Computed values

| crystal | symmetry | system | functional | remark | result | experimental value |
|---|---|---|---|---|---|---|
| Hg$_{2}$Zn$_{2}$S$_{3}$Te | No. 6 | - | HSE06 | - | theoretical largest gap near E$_{F}$ 0.206 eV; theoretical ε(lowest unoccupied) − ε(highest occupied) 0.206 eV | - |
| Cd$_{3}$ZnSTe$_{3}$ | No. 38 | neutral point defect Te$_{\mathrm{S}}$, simulation box of 32 atoms | DD-RSH-CAM | - | theoretical largest gap near E$_{F}$ 1.275 eV; theoretical ε(lowest unoccupied) − ε(highest occupied) 1.275 eV | - |
| beta-SnB$_{4}$O$_{7}$ | - | point defect Ga$_{\mathrm{B}}$ (site 1 of 2), on 1 of 16 sublattice sites | DD-r2SCANH | - | theoretical largest gap near E$_{F}$ 5.810 eV; theoretical ε(lowest unoccupied) − ε(highest occupied) 5.810 eV | - |
| Cd$_{5}$Zn$_{5}$S$_{8}$Se$_{2}$ | No. 8 | - | HSE06 | - | theoretical largest gap near E$_{F}$ 2.216 eV; theoretical ε(lowest unoccupied) − ε(highest occupied) 2.216 eV | - |
| alpha-TeO$_{2}$ | No. 92 | - | r2SCAN+SOC | - | theoretical largest gap near E$_{F}$ 3.324 eV; theoretical ε(lowest unoccupied) − ε(highest occupied) 3.324 eV | band gap = 3.58 eV (powder, 295 K, diffuse reflectance) |
| CaMg$_{2}$Ti$_{2}$O$_{7}$ | No. 44 | neutral point defect Ti$_{\mathrm{i}}$, simulation box of 24 atoms | r²SCAN | doubtful: the moment doesn't fit the electron count, so bands are partly filled on this k-mesh | theoretical largest gap near E$_{F}$ 2.401 eV; theoretical ε(lowest unoccupied) − ε(highest occupied) 0.000 eV | - |
| CrAlF$_{6}$ | No. 163 | point defect Hg$_{\mathrm{Al}}$, on 1 of 6 sublattice sites | B3LYP | - | theoretical largest gap near E$_{F}$ 4.441 eV; theoretical ε(lowest unoccupied) − ε(highest occupied) 0.000 eV; net magnetic moment of the simulation cell (spin only) 17 μ_B; maximum spin magnetic moment on a single atom 2.417 μ_B | - |
| Hg3Zn5S7Se | P3m1 | neutral Hg vacancy (site 3 of 3), 48-atom cell | optPBE-vdW | doubtful: the moment doesn't fit the electron count, so bands are partly filled on this k-mesh | theoretical largest gap near E$_{F}$ 0.484 eV; theoretical ε(lowest unoccupied) − ε(highest occupied) 0.000 eV | - |
| Hf$_{2}$TiVO$_{8}$ | No. 47 | neutral vanadium-on-Hf antisite (site 2 of 2), simulation box of 36 atoms | HSE06 | doubtful | theoretical largest gap near E$_{F}$ 1.958 eV | - |
| Th$_{2}$NBiO | No. 119 | point defect S$_{\mathrm{N}}$, on 1 of 5 sublattice sites | GGA-PBEsol | - | theoretical largest gap near E$_{F}$ 0.368 eV; theoretical ε(lowest unoccupied) − ε(highest occupied) 0.000 eV | - |
| Cd$_{2}$HgZn$_{3}$S$_{6}$ | No. 156 | point defect Cu$_{\mathrm{Zn}}$ (site 1 of 3), on 1 of 12 sublattice sites | GGA-PBEsol | doubtful: the moment doesn't fit the electron count, so bands are partly filled on this k-mesh | theoretical largest gap near E$_{F}$ 0.750 eV; theoretical ε(lowest unoccupied) − ε(highest occupied) 0.000 eV | - |
| Rb$_{13}$Ba$_{2}$Au$_{5}$Br$_{10}$ | No. 79 | distant pair | AM05 | - | theoretical largest gap near E$_{F}$ 2.747 eV; theoretical ε(lowest unoccupied) − ε(highest occupied) 0.000 eV | - |